1. monoclinic Al2ScInS6 in Cm: r2SCAN calculated energy gap 1.78 eV
2. hexagonal Os3LuB2 in P6/mmm, (10-10) plane strained biaxially by -0.8%: r2SCAN calculated energy gap 0.00 eV; vs measured: unstrained Os3LuB2 (CaCu5 type, P6/mmm): band gap = 0 eV (a metal, no gap)
3. MnI2 (manganese(II) iodide), 2D slab, using the MgI2 cell parameters: PBE+D2 calculated energy gap 1.18 eV
4. rhombohedral ordered In0.5GaAl0.5O3 in R3: PBE+D3 calculated energy gap 2.70 eV
5. tetragonal ordered Sn0.5Ge0.5Se2 in I-4, +1.5% biaxial (001) strain at constant perpendicular cell length: HSE06@PBE calculated energy gap 2.23 eV
6. cubic perovskite calcium stannate, at p = 4 GPa: PBE0 calculated energy gap 4.14 eV; vs measured: CaSnO3 (Pnma) at ambient pressure: band gap = 4.4 eV (powder, diffuse reflectance)
7. orthorhombic TiWGe2 in Pmm2, ε_[001] = -2.25%, uniaxial: r2SCAN calculated energy gap 0.00 eV
8. tetragonal NbHfPb2O6 in P4/mmm: vdW-DF2 calculated energy gap 0.00 eV
9. fluorite silica: PBE0@PBE calculated energy gap 4.02 eV; vs measured: SiO2 (phase not stated): band gap = 8.8 eV
10. Cd4Al6O12S in I-43m: PBE calculated energy gap 2.71 eV
11. orthorhombic ordered Sn0.5Ge0.25Si0.25O2 in Cmm2: HSE06@PBE calculated energy gap 2.93 eV
12. hexagonal Al2BN3 in P63mc: GLLB-SC calculated energy gap 6.70 eV